Simulation summary

When α-MoB2 in P6/mmm, no. 191 is calculated with PET-OMat-S (machine-learned potential), the G_Hill is 154.9 GPa, the Young's modulus E in the Hill approximation is 392.6 GPa, the elastic constant C11 is 572.4 GPa, the elastic constant C12 is 108.9 GPa, the elastic constant C13 is 214.9 GPa and the elastic constant C33 is 336.8 GPa. In the lab, MoB2 (phase not stated) shows a Young's modulus of 569 GPa.
When cubic NiScP in F-43m, no. 216 is calculated with r2SCAN, the G_Hill is 77.70 GPa, the Young's modulus E in the Hill approximation is 196.7 GPa, the elastic constant C11 is 240.8 GPa, the elastic constant C12 is 89.71 GPa and the elastic constant C44 is 79.20 GPa.
We ran MACE-MPA-0 (machine-learned potential) on tetragonal TaAlBa2O6 in P4/mmm, no. 123 and found that its G_Hill is 96.42 GPa, its Young's modulus E in the Hill approximation is 237.7 GPa, its elastic constant C11 is 284.6 GPa, its elastic constant C12 is 96.75 GPa, its elastic constant C13 is 100.2 GPa and its elastic constant C33 is 191.3 GPa.
We ran PET-MAD-S 1.6 (machine-learned potential) on rhombohedral AlGa4As5 in R3m, no. 160 and found that its G_Hill is 40.37 GPa, its Young's modulus E in the Hill approximation is 100.2 GPa, its ν (Hill average) is 0.240, its HV (empirical estimate) is 6.096 GPa, its longitudinal acoustic velocity (polycrystalline average) is 4.886 km s⁻¹ and its transverse sound velocity vt of the polycrystalline aggregate is 2.856 km s⁻¹.
When monoclinic ZrRu3N4 in C2/m, no. 12 is calculated with PET-MAD-S 1.6 (machine-learned potential), the G_Hill is 91.12 GPa, the Young's modulus E in the Hill approximation is 247.5 GPa, the ν (Hill average) is 0.358, the longitudinal acoustic velocity (polycrystalline average) is 6.701 km s⁻¹, the transverse sound velocity vt of the polycrystalline aggregate is 3.151 km s⁻¹ and the Debye temperature derived from elastic moduli is 487.1 K.
We ran MACE-MPA-0+D3(BJ) (machine-learned potential) on trigonal HfSSe in P3m1, no. 156 and found that its G_Hill is 25.04 GPa, its Young's modulus E in the Hill approximation is 60.95 GPa, its elastic constant C11 is 132.4 GPa, its elastic constant C12 is 22.54 GPa, its elastic constant C13 is 7.54 GPa and its elastic constant C33 is 39.84 GPa.
When rutile SnO2 in P42/mnm is calculated with CHGNet 0.3.0 (machine-learned potential), the G_Hill is 55.14 GPa, the Young's modulus E in the Hill approximation is 147.1 GPa, the elastic constant C11 is 171.5 GPa, the elastic constant C12 is 132.4 GPa, the elastic constant C13 is 112.4 GPa and the elastic constant C33 is 296.1 GPa. As measured, SnO2 (P42/mnm) has a shear modulus of 101.7 GPa, a Young's modulus of 262 GPa (single crystal, Voigt-Reuss-Hill average of ultrasonic elastic constants), a C11 of 261.7 GPa (single crystal), a C12 of 177.2 GPa (single crystal), a C13 of 156 GPa (single crystal, ultrasonic pulse superposition) and a C33 of 449 GPa (single crystal, ultrasonic pulse superposition).
We ran PBEsol on monoclinic SnHfS4 in P21/m, no. 11 and found that its G_Hill is 24.29 GPa and its Young's modulus E in the Hill approximation is 64.39 GPa.
We ran MACE-MPA-0 (machine-learned potential) on monoclinic Al2Zn3Ge3N8 in Pm, no. 6 and found that its G_Hill is 49.92 GPa and its Young's modulus E in the Hill approximation is 128.0 GPa.
When hexagonal NiAgFe6 in P-6m2, no. 187 is calculated with MACE-MPA-0 (machine-learned potential), the G_Hill is 27.45 GPa, the Young's modulus E in the Hill approximation is 76.89 GPa, the elastic constant C11 is 165.4 GPa, the elastic constant C12 is 134.3 GPa, the elastic constant C13 is 80.63 GPa and the elastic constant C33 is 236.4 GPa.
When wurtzite SiGe in P63mc, no. 186 is calculated with LDA, the G_Hill is 61.76 GPa, the Young's modulus E in the Hill approximation is 149.5 GPa, the relative energy E_rel (reference: P3m1 structure) is 18.79 meV atom⁻¹, the ν (Hill average) is 0.210 and the HV (empirical estimate) is 9.325 GPa.
When cubic HfRb2Cl6 in Fm-3m, no. 225 (at the lattice parameters of Cs2HfCl6) is calculated with PBE, the G_Hill is 3.39 GPa, the Young's modulus E in the Hill approximation is 8.47 GPa, the elastic constant C11 is 10.10 GPa, the elastic constant C12 is 3.37 GPa and the elastic constant C44 is 3.41 GPa.